C1 O1 Ti2(1 1 0) surface [I4₁/amd], 6.0 Å film
functional: hybrid DFT (HSE06)
WF: 3.25 eV

cobalt(II) antimonate [P3̄1m]
functional: hybrid DFT (HSE06)
remark: not the ground state
computed largest energy gap near the Fermi level: 3.031 eV
computed highest occupied to lowest unoccupied eigenvalue gap: 3.031 eV
highest spin moment of any atom: 2.775 μ_B
lab value: CoSb2O6 (P42/mnm): optical gap = 1.82 eV (powder, UV-visible spectroscopy), ordered moment = 3.3 μB (powder, for Co, neutron diffraction)

calcium monophosphide [P6̄2m]
functional: PET-OMat-S (machine-learned potential)
cell volume per atom: 24.3 Å3/atom

Fe1 Ir2 Pd1(112̄0) surface [R3m], 5.4 Å film
functional: HISS
remark: doubtful: it includes the strain energy of another functional's geometry
γ_surf: 2.34 J m-2

CoFeNiO4 [Imma]
functional: DFT (r2SCAN)
highest spin moment of any atom: 3.784 μ_B

C4 Ta3 Zr1 [R3̄m], neutral Ta-site vacancy (site 2 of 2), 32-atom cell
functional: SCAN+rVV10
density of states within about 0.4 eV of the Fermi energy: 0.238 states/eV per atom

S1 Sb2 Se1 Te1 [C2/m]
functional: MACE-MPA-0+D3(BJ) (machine-learned potential)
E_f: -0.26 eV per atom

wolframite-type magnesium molybdate
functional: PET-OMat-S (machine-learned potential)
shear modulus (VRH average): 42.95 GPa
VRH-averaged elastic modulus E: 115.7 GPa
Poisson's ratio νH in the Hill approximation: 0.347